{"formula": "Mn2NiCuSb2", "sg": "R3m", "case": "+0.8% uniaxial strain along [0001]", "xc": "DFT-PBEsol", "magnetic moment [μB/atom]": 1.43}
{"formula": "ZrTiPd2Sn2", "sg": "#115", "xc": "DFT-PBE", "remark": "without LO-TO splitting", "maximum zone-center phonon frequency (no LO-TO splitting) [cm^-1]": 215}
{"formula": "ordered Ge0.1875Si0.8125", "sg": "#6", "case": "+1.5% biaxial strain in the (001) plane", "xc": "Tersoff (force field)", "total energy per atom referenced to zero strain [meV per atom]": 5.908, "average in-plane normal stress (+ tensile, − compressive) [GPa]": 3.015}
{"formula": "HfS2", "sg": "#186", "xc": "HSE06@PBE", "calculated band gap [eV]": 2.04, "lab value": "HfS2 (P-3m1): band gap 2.02 eV (300 K, transmittance and thermoreflectance)"}
{"formula": "Na3Pb2", "sg": "C2/m", "xc": "DFT (LDA)", "V/N [Å³/atom]": 28.5}
{"formula": "GePb2C2Sn", "sg": "P3m1", "xc": "DFT (LDA)", "formation enthalpy [eV atom⁻¹]": 1.06}
{"formula": "AgZn2InS4", "sg": "I-42m", "xc": "SevenNet-0 (machine-learned potential)", "G_Hill [GPa]": 20.53, "VRH Young's modulus [GPa]": 55.25, "elastic stiffness coefficient c11 [GPa]": 74.88, "elastic stiffness coefficient c12 [GPa]": 50.29, "elastic stiffness coefficient c13 [GPa]": 51.54, "elastic stiffness coefficient c33 [GPa]": 81.93}
{"formula": "Ba2YAg3O6", "sg": "#123", "xc": "SevenNet-l3i5 (machine-learned potential)", "remark": "without LO-TO splitting", "maximum zone-center phonon frequency (no LO-TO splitting) [cm^-1]": 660}
{"formula": "Cd6ZnSTe6", "sg": "Cm", "case": "+1% biaxial strain in the (100) plane", "xc": "Stillinger-Weber (force field)", "V/N [Å³/atom]": 32.1}
{"formula": "InSbSeTe2", "case": "2D form, on the lattice of BiSbSeTe2", "xc": "DFT-PBE", "remark": "doubtful", "IP [eV]": 5.46}
{"formula": "CaSrSn2O6", "sg": "Fm-3m", "xc": "rigid-ion Morse (force field)", "Debye temperature Θ_D from the average sound velocity [K]": 562.0}
{"formula": "HfZrN", "sg": "#65", "case": "-2% uniaxial strain along [010]", "xc": "PET-OMat-S (machine-learned potential)", "V/N [Å³/atom]": 15.7}